Computed values

| formula | symmetry | case | method | remark | result | measured |
|---|---|---|---|---|---|---|
| HfMn6Sn6 | P6/mmm, No. 191 | -0.75% [0001] uniaxial strain | PET-OMat-S (machine-learned potential) | - | volume 17 Å³ per atom | - |
| SnSiO4 | P-421m | +1.5% biaxial strain in the (001) plane | DFT (PBE) | - | lattice constant a 4.593 Å; lattice constant c 5.927 Å; density 5.598 g/cm³; mean distance to the nearest neighbour 1.845 Å; shortest distance from Si to its first shell of neighbours 1.803 Å; longest distance from Si to its first shell of neighbours 1.953 Å | - |
| Ga3NP2 | P3m1 | - | PET-OMat-S (machine-learned potential) | - | volume 18 Å³ per atom | - |
| W2Mo2S3Se5 | Pm, No. 6 | - | PBE+D3(BJ) | - | shortest distance from W to its first shell of neighbours 2.399 Å; longest distance from W to its first shell of neighbours 2.538 Å | - |
| B2NP | Cm, No. 8 | biaxial ε_∥ = -1.5%, (001) plane | MACE-MPA-0 (machine-learned potential) | - | energy relative to the unstrained cell 3.548 meV/atom; mean in-plane stress, positive in tension -4.243 GPa | - |
| Co4GeSi3 | P21 | at 7.5 GPa | DFT (PBE) | - | density of states within about 0.4 eV of the Fermi level 0.365 states/eV per atom | - |
| SnPb2SiGe4 | Amm2, No. 38 | - | DFT (r2SCAN) | doubtful: the average over energy may be far from the value at the Fermi level itself, and can even change the other way | density of states within about 0.2 eV of the Fermi level 0.069 states/eV per atom | - |
| B3 AlP | - | in the unit cell of GaP | DFT (PBEsol) | - | mean electronic relative permittivity 8.310; long-wavelength refractive index (mean over directions) 2.883; birefringence (extraordinary less ordinary index) 0.000 | unstrained AlP (F-43m): electronic permittivity 7.54; unstrained AlP (zincblende, F-43m): refractive index 3 (298 K) |
| MoReTe4 | C2/m, No. 12 | +1.2% [010] uniaxial strain | rev-vdW-DF2 | doubtful | energy relative to the unstrained cell 0.911 meV/atom | - |
| ordered Sn0.2Si0.8C | P3m1, No. 156 | - | DFT (PBE) | - | lattice constant a 3.198 Å; lattice constant c 13.15 Å; density 4.150 g/cm³; mean distance to the nearest neighbour 1.913 Å | - |
| hexagonal FeTe | - | - | revTPSS | - | magnetic moment 1.0 μB per atom | - |
| HfTiTa2O8 | C222, No. 21 | - | DFT (r2SCAN) | - | largest spin moment on one atom 0.755 μB | - |
| GaAs | P6_3mc, No. 186 | in the unit cell of GaP | hybrid DFT (HSE06) | - | computed smallest direct gap 1.822 eV | unstrained GaAs (zincblende, F-43m): band gap 1.42 eV (300 K, spectroscopic ellipsometry) |
| CsRbCoF4 | Pnma, No. 62 | - | DFT (r2SCAN) | - | magnetic moment 0.4 μB per atom | - |
| ordered Si0.5Ge0.5 | P3m1, No. 156 | - | GW (G₀W₀@PBEsol) | - | computed smallest direct gap 1.435 eV | - |
| TiSiO4 | Cmmm, No. 65 | - | DFT (PBE) | - | volume 9 Å³ per atom | - |